DFT results

At the HSE06 level, ordoñezite (O₆Sb₂Zn) shows a calculated E_gap of 2.77 eV. Measurements on it find a band gap of 3.31 eV (single crystal, 295 K, UV-vis absorption edge).
According to r2SCAN, Lu2HfN3 (space group P-3m1) has an E_form of -2.05 eV per atom.
According to r2SCAN, GeK₂Pt₂ (space group C2/c) has an E_form of -0.39 eV per atom.
At the r2SCAN level, C₂LiMgO₃TaTi₂ (space group P6₃mc) shows a D_calc of 6.18 g/cm^3, an energy above the convex hull of competing phases of 48 meV per atom, an E_coh of 6.50 eV per atom and an electronic DOS g(E_F) of 0.15 per eV per atom.
At the Boltzmann equation in PET-MAD, on a structure that the potential relaxed and DFT didn't level, Ca₆GaN₅ (space group C2) (temperature: 300) shows a MLIP-BTE ⟨κ_lat⟩ at 300 K of 2.98 W/mK, a κ_ph at 300 K along the most thermally conductive direction, from the BTE using a machine learning potential (MLP) of 3.94 W/mK, a κ_L along the lowest-κ direction at 300 K (MLIP, BTE) of 2.08 W/mK, a MLIP-based Boltzmann-transport lattice thermal conductivity anisotropy (highest/lowest direction) at 300 K of 1.89, a κ_L,avg (300 K, isotopically pure, BTE, MLIP) of 2.99 W/mK and a MLIP-predicted mean relative line width of the phonon modes at 300 K from the Peierls-Boltzmann equation of 4.38 %.
According to r2SCAN, C₃NNb₄ (space group Pm3̄m) has a D_calc of 7.87 g/cm^3, an energy above the convex hull of competing phases of 54 meV per atom, an E_coh of 7.43 eV per atom and an electronic DOS g(E_F) of 0.38 per eV per atom.
According to Boltzmann equation in r²SCAN+U, with Au's mass set to 107.9, AuCo₂CuO₄ (space group P6̄m2) (temperature: 300, mass of: Au, mass: 107.9) has a relative coherence contribution to the lattice thermal conductivity at 300 K (BTE, r2SCAN+U, mass of one element modified) of 0.18 %, a relative contribution of four-phonon processes to the scattering of heat-carrying modes at 300 K, from the r²SCAN+U Boltzmann transport equation with the atomic mass of one element modified of 7.3 %, a phonon mean free path at 50% cumulative lattice thermal conductivity at 300 K (BTE, r2SCAN+U, one element's mass changed) of 84.4 nm, an a-axis phonon thermal conductivity κ_ph at T = 300 K (Boltzmann transport, r2SCAN with Hubbard U, one element's mass artificially changed) of 88.00 W/mK, a b-axis κ_L at 300 K (r2SCAN+U, phonon BTE, one element's mass altered) of 88.00 W/mK and a r²SCAN+U Boltzmann transport lattice thermal conductivity κ_lat along c at 300 K with one element assigned a different mass of 53.63 W/mK.
According to HSE06, MnPo (space group P6₃/mmc) has a calculated minimum direct band gap of 1.16 eV.
At the r²SCAN+rVV10 level, the (112̄6) face of CdSSeSr (space group R3m) shows a surface energy γ of 0.71 J/m^2.
According to r²SCANh, YMg5Al9C10 (space group P1) has a mean atomic volume of 11.9 Å³ per atom.
According to r2SCAN, CdCuScTe₄Tl₂ (space group R3m) has a mean atomic volume of 31.3 Å³ per atom.
At the r²SCAN+rVV10 level, AlSbTe (space group Pnma) shows an E_form of -0.32 eV per atom.